Compound, Space group, Case, Theory, Average volume per atom [Å^3/atom], measured
KScSn₂O₆, Amm2, -, r2SCAN meta-GGA, 13, -
Li₃SbNi₂O₆, C2/c, (100) plane strained biaxially by +1.5%, DFT (PBE), 10, "unstrained Li3SbNi2O6 (C2/m): volume 9.40 Å³/atom (298 K, diffraction)"
tsumoite (bismuth monotelluride), -, -, PBE+D3, 35, volume 33.89 Å³/atom (diffraction)
MnCd₄S₅, P3m1, -, DFT (PBE), 25, -
NaAgClI, P4/mmm, -, MACE-MPA-0 (machine-learned potential), 28, -
PbSiCTe, R3m, at p = 2 GPa, r2SCAN+rVV10, 25, -
Hg₄Zn₄S₃Te₅, P3m1, -, DFT (PBEsol), 28, -
Si₄C, Cm, (0001) plane strained biaxially by +1%, GFN1-xTB (tight binding), 18, -